Simulation summary

As measured, Sc3BSn (Pm-3m) has a volume of 19.10 Å³/atom (diffraction). At the PBE level, Sc$_3$BSn (Pm$\bar{3}$m, cubic) shows a volume of 20.2 Å³/atom.

At the MACE-MPA-0 (machine-learned potential) level, InBPSb (R3m, rhombohedral) (under an applied pressure of 6 GPa) shows a volume of 20.8 Å³/atom.